Computed values

With r2SCAN+rVV10, we obtain for BaCaO12Sn2Sr2Ti2 [R3m] a calculated Eg^dir of 2.971 eV. Calculations on rhombohedral perovskite lanthanum aluminate with HSE06 yield a volume per atom of 10.8 Å³ per atom. Experiment gives LaAlO3 (R-3c) a volume of 10.85 Å³/atom (diffraction). Calculations on MgLa2SiO6 [R-3] with PBEsol (remark: without LO-TO splitting) yield a highest Γ-point phonon frequency of 759 1/cm. With r2SCAN, we obtain for GaSe2 [P1] (+0.8% uniaxial strain parallel to [100]) a mh* (harmonic average over directions) of 1.470 mₑ, an elastic strain energy of 0.373 meV per atom and a uniaxial normal stress (compression negative) of 0.602 GPa. With r2SCAN, we obtain for Cu2TaV3 [P-1] a D_calc of 9.397 g/cm³, an average distance from each atom to its closest neighbor of 2.534 Å, a cell length a of 5.129 Å, a unit-cell edge length b of 5.160 Å and a cell parameter along the c axis of 6.588 Å. With WC, we obtain for Ag6Au [R-3m] (external pressure of 5 GPa) a density of states N(E) averaged over approximately EF ± 0.2 eV of 0.275 states/eV per atom. Calculations on Ag2Ir5 [I4/mmm] with mBEEF (remark: doubtful: it includes the strain energy of another functional's geometry) yield a heat of formation of 0.18 eV per atom. Calculations on AlCrF6 [Fm-3m] with HSE06 yield a cell length a of 7.406 Å, a D_calc of 3.155 g/cm³ and an average distance from each atom to its closest neighbor of 1.814 Å. With HSE06, we obtain for Se3SiYb4 [Fmmm] a calculated energy gap of 0.00 eV. With HSE06, we obtain for GaGeIn2La6 [F222] a density of states N(E) averaged over approximately EF ± 0.2 eV of 0.570 states/eV per atom. With rMS-RPBEl, we obtain for YCrNi4 [F-43m] a density of states N(E) averaged over approximately EF ± 0.2 eV of 0.913 states/eV per atom, a spin polarization P close to the Fermi level of -21.46 % and a maximum local spin moment of 3.705 μB. With r2SCAN, we obtain for AlCuMg2Se4 [I-42m] a heat of formation of -1.10 eV per atom. Calculations on C12H10N2Te2 [P1] (external pressure of 4.5 GPa) with HSE06+D3(BJ) yield a calculated Eg^dir of 2.174 eV. With r2SCAN, we obtain for Cu3Zn4 [I4/mmm] a volume per atom of 12.7 Å³ per atom. With MS0, we obtain for Ti2P [Pnma] a volume per atom of 14.8 Å³ per atom. Measurements on Ti2P (P-62m) find a volume of 14.75 Å³/atom (diffraction). With MACE-MPA-0 (machine-learned potential), we obtain for CdMg3Te4 [Pmm2] a volume per atom of 35.0 Å³ per atom. With PBEsol, we obtain for Ag3Pt [I4/mmm] a volume per atom of 16.1 Å³ per atom. With PBEsol, we obtain for Sn (tin) [Cmcm] a D_calc of 7.303 g/cm³, an average distance from each atom to its closest neighbor of 3.106 Å, a cell length a of 4.397 Å, a unit-cell edge length b of 4.448 Å, a cell parameter along the c axis of 5.519 Å and an average Sn-site bond length (6 nearest neighbors) of 3.120 Å. In the lab, Sn (β (white), I41/amd) shows a density of 7.31 g/cm³ (293 K). With r2SCAN+D3(BJ), we obtain for SbSe4Te [C2/c] a density of states N(E) averaged over approximately EF ± 0.4 eV of 0.352 states/eV per atom. With SCAN+rVV10, we obtain for GePb10Sn3 [R3m] a volume per atom of 37.5 Å³ per atom. Calculations on As5Cu4U2 [I4/mmm] with PET-OMat-S (machine-learned potential) yield a heat of formation of -0.35 eV per atom. Calculations on O10Pb4V3 [I4/mmm] with PBEsol (remark: doubtful) yield a volume per atom of 12.2 Å³ per atom. Calculations on Ga6InP7 [I-4m2] ((110) biaxial strain, ε = +2%) with HSE06 yield a calculated Eg^dir of 2.134 eV, an elastic strain energy of 7.054 meV per atom and an average in-plane normal stress (+ tensile, − compressive) of 2.765 GPa. With PET-OMAD-S (machine-learned potential), we obtain for H4In4KP4Rb3 [R3m] a bulk modulus of 30 GPa.